B₂GaO₆Sc (R3̄, no. 148) / AM05 / theoretical minimum vertical band gap 4.482 eV
Al₃AuO₆ (P1̄, no. 2) / r²SCAN / theoretical minimum vertical band gap 2.071 eV
Au₂Rb₂S₅Se (C2, no. 5) / revM11 / theoretical minimum vertical band gap 7.660 eV
chalcopyrite ZnGeAs2 (I-42d), at 2 GPa / HSE06 / theoretical minimum vertical band gap 1.217 eV; vs experiment: ZnGeAs2 (I-42d) at ambient pressure: band gap = 1.15 eV
As₂CdNa₄ (R3̄m, no. 166), +1.2% biaxial strain in the (0001) plane / HSE06 / theoretical minimum vertical band gap 1.208 eV / harmonic mean of the directional hole effective masses 0.639 mₑ / energy difference ΔE with respect to the unstrained lattice 1.357 meV per atom / mean biaxial stress (tension positive) 0.598 GPa
C₈H₆I₄ (P1̄, no. 2) / PBE0 / theoretical minimum vertical band gap 4.155 eV
BiO₄Ta (Cmc2₁, no. 36) / r²SCANh / theoretical minimum vertical band gap 4.221 eV; vs experiment: BiO4Ta (P-1): band gap = 2.77 eV (powder, UV-visible diffuse reflectance)
Al₄SSe₄Te (Pmm2, no. 25), +1.5% biaxial strain in the (100) plane / evGW@r²SCAN / theoretical minimum vertical band gap 4.257 eV
4H-SZn (P6₃mc, no. 186) / evGW@r²SCAN / theoretical minimum vertical band gap 4.031 eV / median photon energy of the optical transitions 8.210 eV; vs experiment: band gap = 3.85 eV (4H)
AgSbS16F6 (C2/c), at 1 GPa / rVV10 / theoretical minimum vertical band gap 2.276 eV
AuGeInS₄ (I4̄, no. 82) / LDA / theoretical minimum vertical band gap 0.815 eV
Lu₂O₇TaY (Cmcm, no. 63), on the lattice of LaLu2TaO7 / HSE06 / theoretical minimum vertical band gap 5.037 eV
MgSn3O4 (I4mm) / r²SCAN / theoretical minimum vertical band gap 2.240 eV
Al₄Ga₂P₃Sb₃ (P4̄m2, no. 115), -1.2% biaxial strain in the (001) plane / HSE12s / theoretical minimum vertical band gap 1.093 eV / harmonic mean of the directional hole effective masses 0.223 mₑ
La₂NaS₄Tl (P2/m, no. 10) / HSE06 / theoretical minimum vertical band gap 2.767 eV / harmonic mean of the directional hole effective masses 0.377 mₑ
AgCaFTe (P4/nmm, no. 129), -1% uniaxial strain along [001] / PBEsol / theoretical minimum vertical band gap 1.346 eV
C₂GeSi₃ (Cmc2₁, no. 36) / HSEsol / theoretical minimum vertical band gap 2.079 eV
CdPbSe₂ (P3m1, no. 156), at 4 GPa / HSE06 / theoretical minimum vertical band gap 1.687 eV / harmonic mean of the directional hole effective masses 0.819 mₑ
Ba₂LaO₆Sb (R3̄, no. 148), -1.5% biaxial strain in the (0001) plane / LDA / theoretical minimum vertical band gap 4.161 eV
Ag₅ClSe₂ (C2/m, no. 12), +1.6% biaxial strain in the (001) plane / PBEsol (remark: doubtful: it relaxed to a cell whose proportions differ from the given one's by over 8%) / theoretical minimum vertical band gap 1.002 eV
Ca2Ta2O7 (Fd-3m), -1.6% uniaxial strain along [111] / HSE06 / theoretical minimum vertical band gap 3.749 eV / harmonic mean of the directional hole effective masses 1.711 mₑ / energy difference ΔE with respect to the unstrained lattice 3.194 meV per atom / axial stress under uniaxial loading (tensile positive) -4.715 GPa
Ag₂BiCs₄P (Amm2, no. 38) / DD-RSH-CAM / theoretical minimum vertical band gap 1.667 eV / median photon energy of the optical transitions 3.810 eV
Al₂CaTe₄ (I422, no. 97), +2% biaxial strain in the (110) plane / HSE06 / theoretical minimum vertical band gap 2.160 eV / harmonic mean of the directional hole effective masses 0.496 mₑ / energy difference ΔE with respect to the unstrained lattice 5.203 meV per atom / mean biaxial stress (tension positive) 1.299 GPa
O₅SSn₂ (P4̄2₁c, no. 114) / r²SCAN / theoretical minimum vertical band gap 3.950 eV
Pb₃STe₂ (P3m1, no. 156) / PBEsol+D3(BJ) / theoretical minimum vertical band gap 0.657 eV
BaCa₃Ge₄O₁₂ (Pm, no. 6), -3.6% biaxial strain in the (100) plane / AM05 / theoretical minimum vertical band gap 1.728 eV
SnBr2 (Pnma), -3% uniaxial strain along [001] / HSE06 / theoretical minimum vertical band gap 3.190 eV; vs experiment: unstrained SnBr2 (Pnma): band gap = 3.4 eV (powder, 300 K, diffuse reflectance)
H4PbPCl3 (R3) / HSE06 / theoretical minimum vertical band gap 2.684 eV
KAuCdS2 (P2/c), +0.5% uniaxial strain along [100] / vdW-DF / theoretical minimum vertical band gap 2.635 eV
At₂Sr (P3̄m1, no. 164), on the lattice of CaAt2 / rev-vdW-DF2 / theoretical minimum vertical band gap 2.893 eV
In₂Se₄Zn (R3m, no. 160), +2% biaxial strain in the (0001) plane / HSE06+D3 / theoretical minimum vertical band gap 0.767 eV / energy difference ΔE with respect to the unstrained lattice 6.777 meV per atom / mean biaxial stress (tension positive) 2.088 GPa; vs experiment: unstrained In2Se4Zn (alloy, I-42m): smallest direct gap = 1.82 eV
Sn6H14O5 (C2), at 3 GPa / HISS / theoretical minimum vertical band gap 2.587 eV / harmonic mean of the directional hole effective masses 1.229 mₑ